{"formula": "NiPdAuZn3", "sg": "I4/mmm", "case": "-0.75% biaxial strain in the (110) plane", "xc": "HSEsol", "calculated band gap [eV]": 0.00}
{"formula": "SrAg₂Te₂", "sg": "P3̄m1", "xc": "rev-vdW-DF2", "lowest zone-center optical phonon frequency (negative if imaginary) [1/cm]": 29.94}
{"formula": "CaScSeS", "sg": "R3m", "xc": "DFT (LDA)", "density of states within about 0.2 eV of the Fermi energy [states/eV per atom]": 0.416, "⟨vF⟩ [10⁵ m/s]": 5.037}
{"formula": "MnNi₂Al₄", "sg": "R3̄m", "xc": "DFT-PBEsol", "lattice parameter a [Å]": 4.042, "c lattice constant [Å]": 19.51, "density [g/cm3]": 5.057, "nearest-neighbor distance averaged over all atoms [Å]": 2.433}
{"formula": "LiIn₂Te₃I", "sg": "Cm", "xc": "hybrid DFT (HSE06)", "volume [Å³ per atom]": 37.1}
{"formula": "BaScAgSe3", "sg": "P21/m", "case": "+0.8% biaxial strain in the (001) plane", "xc": "DFT (r2SCAN)", "volume [Å³ per atom]": 26.4}
{"formula": "C₆H₈Br₄Hg₂N₂", "sg": "P1̄", "case": "using the C₆H₈Cl₄Hg₂N₂ cell parameters", "xc": "r²SCAN+D4", "calculated min. direct gap [eV]": 2.626}
{"formula": "Ca₂BiNbO₆", "sg": "C2/m", "case": "uniaxial strain ε = -1% along [010]", "xc": "hybrid DFT (HSE06)", "d_max from Ca to its first coordination shell [Å]": 2.414, "average strain perpendicular to the loading direction [%]": 0.263}
{"formula": "Ta₄Mn", "sg": "I4/m", "xc": "RPA@r²SCAN", "heat of formation [eV atom⁻¹]": -0.06}
{"formula": "Ga2BPAs2", "sg": "Imm2", "case": "+2% biaxial strain in the (001) plane", "xc": "DFT (r2SCAN)", "calculated min. direct gap [eV]": 0.894}
{"formula": "Cd2ScPd3", "sg": "P4/mmm", "xc": "PET-OMat-S (machine-learned potential)", "lowest zone-center optical phonon frequency (negative if imaginary) [1/cm]": 78.84}
{"formula": "C₁₈H₈N₄O₂", "sg": "P2₁/c", "xc": "r²SCAN+D3(BJ)", "lattice parameter b [Å]": 9.004, "c lattice constant [Å]": 18.42, "density [g/cm3]": 1.679, "nearest-neighbor distance averaged over all atoms [Å]": 1.191, "β angle of the conventional unit cell [°]": 98.64, "minimum distance from H to its nearest neighbors [Å]": 1.081, "measured": "b = 9.071 Å (single crystal, 296 K, single-crystal X-ray diffraction, on the paper's own axes)"}
{"formula": "ordered GaP₀.₅Sb₀.₅", "sg": "P3m1", "case": "ordered P3m1 structure with 12% unlike-atom pairs", "xc": "hybrid DFT (HSE06)", "calculated band gap [eV]": 0.00}
{"formula": "chalcopyrite ZnGeP2", "sg": "I-42d", "xc": "revM06", "calculated min. direct gap [eV]": 3.305, "measured": "smallest direct gap 2.37 eV (chalcopyrite, 298 K)"}
{"formula": "K₃Ba₆SbAs₂O₃", "sg": "C2/m", "xc": "M06-SX", "calculated band gap [eV]": 0.99}
{"formula": "CO2", "sg": "P42/mnm", "xc": "HISS", "calculated band gap [eV]": 9.32}
{"formula": "In₅AlAs₂P₄", "sg": "P1", "case": "+1% (010) biaxial strain, out-of-plane dimension fixed", "xc": "DFT-PBEsol", "hole effective mass mh* harmonically averaged over directions [mₑ]": 0.135, "energy relative to the unstrained structure [meV/atom]": 1.942, "average in-plane stress (tensile positive) [GPa]": 1.460}
{"formula": "CaScSb₂", "sg": "I4/mmm", "xc": "DFT (r2SCAN)", "remark": "without LO-TO splitting", "highest phonon wavenumber at q = 0 (without LO–TO splitting) [1/cm]": 262}
{"formula": "TaNbNiAl₅", "sg": "Pmm2", "xc": "DFT (r2SCAN)", "density of states within about 0.2 eV of the Fermi energy [states/eV per atom]": 0.597, "Voigt–Reuss–Hill shear modulus [GPa]": 86.43, "Hill-averaged Young's modulus [GPa]": 216.0, "Hill-averaged Poisson ratio": 0.250, "longitudinal wave speed cL in a polycrystal [km/s]": 6.373, "transverse sound velocity vt of the polycrystalline aggregate [km/s]": 3.680}
{"formula": "InTa3Bi5", "sg": "P6/mmm", "case": "-2% biaxial strain in the (10-10) plane", "xc": "DFT (r2SCAN)", "density of states within about 0.2 eV of the Fermi energy [states/eV per atom]": 0.495, "energy relative to the unstrained structure [meV/atom]": 6.493, "average in-plane stress (tensile positive) [GPa]": -1.879}
{"formula": "Hf2ZrNi4Sb4", "sg": "I-42m", "xc": "hybrid DFT (HSE06)", "remark": "doubtful", "hole effective mass mh* harmonically averaged over directions [mₑ]": 0.527}
{"formula": "Cu₂GeS₃", "sg": "Imm2", "case": "(100)-plane biaxial strain: +1.5%", "xc": "DFT-PBEsol", "volume [Å³ per atom]": 18.4}
{"formula": "AgCu₂AsTe₃S", "sg": "Cm", "xc": "hybrid DFT (HSE06)", "remark": "doubtful", "calculated min. direct gap [eV]": 0.341}
{"formula": "AuBiTe", "sg": "C2/c", "xc": "HSE12", "volume [Å³ per atom]": 29.6}